Computed values

In the lab, Ba2RuBiO6 (Cmcm) shows a volume of 15.85 Å³/atom (293 K, diffraction). MACE-MPA-0 (machine-learned potential) gives cubic Ba2RuBiO6 (space group Fm-3m, #225) (remark: not the ground state) a V/N of 16 Å^3/atom. Measurements on Co2B (I4/mcm) at ambient pressure find a volume of 8.85 Å³/atom (diffraction). HSE12s gives tetragonal dicobalt boride (space group I4/mcm, #140) (at p = 2.5 GPa) (remark: doubtful: the cell isn't fully relaxed) a V/N of 9 Å^3/atom. HLE16 predicts that tetragonal K2HgTiSe4 (space group I-42m, #121) has a hole effective mass mh* harmonically averaged over directions of 2.042 m_e. TASK predicts that orthorhombic MnCo3Al2 (space group Cmmm, #65) (at p = 8 GPa) has a magnetization M of 0.8 Bohr magnetons per atom. DFT (PBEsol) predicts that monoclinic scandium dioxide (space group C2/m, #12) has a conduction-band effective mass of 1.54 m_e. MACE-MPA-0 (machine-learned potential) gives rhombohedral Cr2TiZr2N5 (space group R3m, #160) (remark: without LO-TO splitting) an ω_max(Γ) of 482 cm^-1. MS0 predicts that tetragonal SrPd2GaP (space group I4mm, #107) (remark: doubtful: it includes the strain energy of another functional's geometry) has a formation energy per atom of -0.8 eV/atom. hybrid DFT (HSE06) predicts that orthorhombic HfZr2TiO8 (space group C222, #21) has a calculated direct band gap of 4.554 eV. PET-OMAD-S (machine-learned potential) gives monoclinic Ge3Si2C (space group Cm, #8) a softest optical mode frequency at q = 0 (negative if unstable) of 86.85 cm^-1. DFT (r2SCAN) gives rhombohedral Fe6Si (space group R-3m, #166) (at p = 2.5 GPa) a magnetization M of 2.0 Bohr magnetons per atom. BEEF-vdW gives cubic CuIn4AlO8 (space group F-43m, #216) a magnetization M of 0.0 Bohr magnetons per atom. PET-OMat-S (machine-learned potential) predicts that monoclinic Pd2Co8Ni (space group C2/m, #12) has a V/N of 12 Å^3/atom. hybrid DFT (HSE06) gives monoclinic MgVF6 (space group C2/m, #12) ((100) biaxial strain, ε∥ = +2%, ε⊥ = 0) (remark: doubtful) a magnetization M of 0.1 Bohr magnetons per atom. PET-OMat-S (machine-learned potential) gives orthorhombic HfPd6Ag (space group Cmmm, #65) (atomic ordering with Cmmm symmetry) a formation energy per atom of -0.5 eV/atom. hybrid DFT (HSE06) gives orthorhombic La4AsPTe2 (space group Pmm2, #25) ((001) biaxial strain, ε∥ = -3%, ε⊥ = 0) a calculated bandgap of 0.0 eV. MACE-MPA-0 (machine-learned potential) gives rhombohedral Ru3Co2Al5 (space group R-3m, #166) a V/N of 13 Å^3/atom. DFT (r2SCAN) predicts that orthorhombic Ba7Y3S2 (space group Cmmm, #65) has an electronic density of states near the Fermi level (within about 0.4 eV) of 1.544 states/eV per atom. hybrid DFT (HSE06) gives trigonal La6Mn2InGaS14 (space group P3, #143) (↑↓↑↓ spin stacking of (0001) planes) a calculated bandgap of 3.1 eV. As measured, unstrained Mo2C (Pbcn) has a band gap of 0 eV (a metal, no gap). hybrid DFT (HSE06) gives Mo2C (space group Pbcn) (+1.5% biaxial strain in the (100) plane) a calculated bandgap of 0.0 eV. MACE-MPA-0 (machine-learned potential) predicts that tetragonal Cu2STe (space group I-42d, #122) has a Hill-averaged shear modulus GH of 10.09 GPa, a VRH-averaged elastic modulus E of 28.65 GPa, an elastic constant C11 of 64.13 GPa, an elastic constant C12 of 56.22 GPa, an elastic constant C13 of 56.52 GPa and an elastic constant C33 of 68.32 GPa. TM predicts that tetragonal CaAuZn2Ge (space group I4mm, #107) has an electronic density of states near the Fermi level (within about 0.2 eV) of 0.345 states/eV per atom. DFT (r2SCAN) predicts that hexagonal Mg4IrPtAl2 (space group P-6m2, #187) (+2% biaxial strain parallel to (0001)) has an out-of-plane strain normal to (0001) of -1.877 %. vdW-DF-C09 predicts that YGaO3 (space group Pm-3m) (remark: without LO-TO splitting) has an ω_max(Γ) of 736 cm^-1. DFT (PBEsol) gives orthorhombic Ag2S3 (space group Fdd2, #43) an incompressibility of 25 GPa.